Simulation summary

DFT-PBEsol run on LaTaO₄ [Cmc2₁], -1% strain applied along the [010] axis finished: total (electronic + ionic) dielectric constant = 44.9 [observed: unstrained LaTaO4 (monoclinic P21/c): static permittivity 21.2 (ceramic, 300 K, infrared reflectivity fit)]
DFT-PBEsol run on ordered CaSi₀.₅Ge₀.₅O₃ [Fm3̄m], in the Sr₂SiGeO₆ lattice finished: total (electronic + ionic) dielectric constant = 53.8
vdW-DF3-opt1 run on Ti3MoSi2 [Fmm2] finished: formation energy = -0.64 eV per atom
DFT-PBEsol run on ordered Cu₂HgSi₀.₅Ge₀.₅S₄ [Pm], -0.5% strain applied along the [100] axis (remark: without LO-TO splitting) finished: top zone-centre optical mode = 495 cm-1
PET-OMAD-S (machine-learned potential) run on In₅AlP₅As [P3m1] finished: isotropic average of the lattice thermal conductivity tensor at room temperature = 19.74 W/(m K), basal-plane (⊥ c) lattice thermal conductivity at room temperature = 22.07 W/(m K), lattice thermal conductivity in the c direction at room temperature = 15.08 W/(m K), lattice thermal conductivity (κ_xx + κ_yy + κ_zz)/3 at room temperature with one isotope per element = 19.80 W/(m K)
DFT-HSE06 run on LiSc₂TaO₆ [R3] finished: a-axis length = 5.276 Å, c = 14.40 Å, ρ = 5.363 g/cm3, mean nearest-neighbour distance = 1.989 Å, minimum distance from Ta to its nearest neighbors = 1.922 Å, longest Ta–neighbour distance in the first coordination sphere = 2.063 Å
PBEsol+D3(BJ) run on AuI [P3̄m1] finished: cell volume per atom = 28.0 Å³ per atom [observed: AuI (P42/ncm): volume 32.48 Å³/atom (diffraction)]
PET-OMat-S (machine-learned potential) run on SnPb₃SSe₃ [R3m] finished: G_Hill = 23.30 GPa, Hill-averaged Young's modulus = 59.99 GPa, C11 = 77.19 GPa, C12 = 26.37 GPa, C13 = 37.95 GPa, C33 = 64.09 GPa